Simulation summary

Compound  Space group  System  Method  Remark  Result  lab value
HfRuN2  P-6m2  -  LDA  -  DOS within ~0.2 eV of EF 0.653 states/eV per atom; average vF 2.880 10⁵ m/s  -
GaInSb2  P3m1  -  PET-OMAD-S (machine-learned potential)  -  lowest Γ-point phonon frequency excluding acoustic modes (imaginary reported as negative) 28.76 cm^-1  -
HfSSe  #156  under uniaxial strain of -0.75% in the [1-100] direction  PBE+D3(BJ)  -  mean atomic volume 22.7 Å3/atom  -
BaSrIrO4  #107  [100], [001] shear strain component = +1.5%  revPBE  -  DOS within ~0.2 eV of EF 0.531 states/eV per atom  -
SiGe  #186  P63mc starting geometry  r2SCAN  -  calculated minimum direct energy gap 0.571 eV  -
MnBi2P2I2  #166  -1.5% equibiaxial strain in (0001), other strain components zero  rev-vdW-DF2  -  average nearest-neighbour interatomic distance 2.866 Å; minimum distance from P to its nearest neighbors 2.655 Å; first-shell P bond distance (max.) 2.821 Å  -
hexagonal zinc(II) selenide  -  -  PW91  -  calculated band-gap energy 1.36 eV  band gap 2.83 eV (wurtzite)
rutile nickel(II) fluoride  -  biaxially strained by -0.8% in the (001) plane  PBEsol  -  lowest Γ-point phonon frequency excluding acoustic modes (imaginary reported as negative) 62.18 cm^-1  -
Si3GeO8  #5  -  WC  -  electron effective mass 0.61 m_0  -
CdMg2ZnS3Se  #8  biaxially strained by -1.2% in the (001) plane  LDA  -  directionally averaged hole effective mass (harmonic mean) 0.443 m_0; elastic strain energy 1.302 meV/atom; direction-averaged in-plane stress σip (positive for tension) -0.767 GPa  -
CdZnSeTe  #156  biaxially strained by +1.5% in the (11-20) plane  LDA  -  directionally averaged hole effective mass (harmonic mean) 0.168 m_0; elastic strain energy 3.339 meV/atom; direction-averaged in-plane stress σip (positive for tension) 1.298 GPa  -
Sn3GeSi2  Imm2  -  PET-MAD-S 1.6 (machine-learned potential)  -  formation energy from the elements 0.13 eV atom⁻¹  -
HfZrMo2O8  #21  -  PBE  -  magnetic moment per atom 0.30 μB per atom  -
YInGa2Al2P6  Cm  -1.6% biaxial strain in the (010) plane  PBEsol  -  elastic strain energy 5.060 meV/atom; direction-averaged in-plane stress σip (positive for tension) -2.174 GPa  -
Pb2HfRuO6  #225  -  PBEsol  -  formation energy from the elements -1.85 eV atom⁻¹  -
In4Al2N3Sb3  #156  -  PBEsol  -  crystallographic density Dx 5.739 g cm⁻³; average nearest-neighbour interatomic distance 2.312 Å; a 3.915 Å; lattice parameter c 20.07 Å; mean distance between the nitrogen site and the 4 closest atoms 2.257 Å  -
HfSi5N8  #6  cell parameters taken from GeSi5N8  HSE06  -  calculated band-gap energy 4.45 eV  -
TiW  #221  biaxially strained by +1% in the (001) plane  PET-OMAD-S (machine-learned potential)  -  mean atomic volume 15.6 Å3/atom  -
Na3LiBrCl3  #44  -  HSE06@PBE  -  calculated band-gap energy 5.56 eV  -
In4AlPSb4  #99  at 2 GPa  PBEsol  -  DOS within ~0.2 eV of EF 0.434 states/eV per atom  -
MgRuO3  #148  -  LDA  -  magnetic moment per atom 0.07 μB per atom  -
TiWN2  #156  -  LDA  doubtful: it includes the strain energy of another functional's geometry  configurational energy relative to the ordered P-6m2 structure containing 8% unlike pairs -98.33 meV/atom  -
fcc nickel  -  biaxially strained by -1.5% in the (001) plane  MEAM (force field)  -  mean atomic volume 10.8 Å3/atom  unstrained Ni (Fm-3m): volume 10.94 Å³/atom (293 K, diffraction)
In2Ga3Al3N8  #6  biaxially strained by -1.5% in the (001) plane  PBEsol  -  elastic strain energy 6.539 meV/atom; direction-averaged in-plane stress σip (positive for tension) -5.792 GPa  -